Calculations on RhSnTe (space group P21/c) with DFT (r2SCAN) yield a magnetic moment of 0.00 μB/atom.
Calculations on triclinic Ni5Se4O12Br2 (space group P-1, no. 2) with r2SCAN+U yield a magnetic moment of 0.00 μB/atom.
With DFT (r2SCAN), we obtain for monoclinic Rh4SiAs3 (space group Pm, no. 6) a magnetic moment of 0.00 μB/atom.
With hybrid DFT (HSE06), we obtain for Ti2VO4 (space group Cc) a magnetic moment of 0.00 μB/atom.
Calculations on monoclinic BaO4 (space group C2/c, no. 15) with DFT (r2SCAN) (remark: the magnetic order is undecided) yield a magnetic moment of 0.40 μB/atom.
Calculations on tetragonal Cu3AsTe4 (space group I-42m, no. 121) with DFT (r2SCAN) yield a magnetic moment of 0.00 μB/atom.
Calculations on tetragonal Rh2Ti2La (space group I4/mmm, no. 139) with DFT (r2SCAN) yield a magnetic moment of 0.00 μB/atom.
With DFT (r2SCAN), we obtain for rhombohedral Co12NdB6 (space group R-3m, no. 166) (remark: 4f moments left out) a magnetic moment of 0.51 μB/atom. When Co12NdB6 (R-3m) is measured, the saturation moment per atom is 0.404 μB (5 K, at 5 T).
With hybrid DFT (HSE06), we obtain for hexagonal Ca4H6O (space group P63mc, no. 186) a magnetic moment of 0.00 μB/atom.
With DFT (r2SCAN), we obtain for ε-Ti2N (space group P42/mnm) a magnetic moment of 0.00 μB/atom.
Calculations on Heusler AlTiCo2 (space group Fm-3m, no. 225) with DFT (r2SCAN) yield a magnetic moment of 0.00 μB/atom. When it is measured, the saturation moment per atom is 0.185 μB.
Calculations on tetragonal MoNiSr2O6 with r2SCAN+U yield a magnetic moment of 0.00 μB/atom.